DFT results

We ran GGA-PBEsol on K2MoOCl5 (I4mm) and found that its volume is 25.1 Å³/atom. Experiment gives K2MoOCl5 (Pnma) a volume of 25.21 Å³/atom (diffraction). We ran vdW-DF2 on MgTiCdGa (Pmmm) (-1.5% biaxial strain in the (010) plane) and found that its volume is 19.0 Å³/atom. We ran LDA on S3 W1 (Pm$\bar{3}$m, #221) (+0.5% uniaxial strain along [111]) (remark: doubtful: the k-mesh, or the interpolation on it, may be too coarse) and found that its volume is 24.7 Å³/atom. We ran vdW-DF2 on Mg1 Te2 Zr1 (P6$_{3}$/mmc, #194) and found that its volume is 28.3 Å³/atom. When orthorhombic benzene (C$_{6}$H$_{6}$) (+2.25% biaxial strain in the (010) plane) is calculated with r²SCAN+rVV10, the volume is 9.4 Å³/atom. As measured, unstrained C6H6 (Pbca) has a volume of 10.30 Å³/atom (150 K, diffraction). When Hf1 Ir1 Li1 Si1 (F$\bar{4}$3m, #216) is calculated with TPSS, the volume is 14.5 Å³/atom. We ran GGA-PBEsol on Pd4CdO8 (R-3m) and found that its volume is 13.7 Å³/atom. We ran PET-OMat-S (machine-learned potential) on Co1 Mg1 Mn2 (F$\bar{4}$3m, #216) and found that its volume is 13.2 Å³/atom.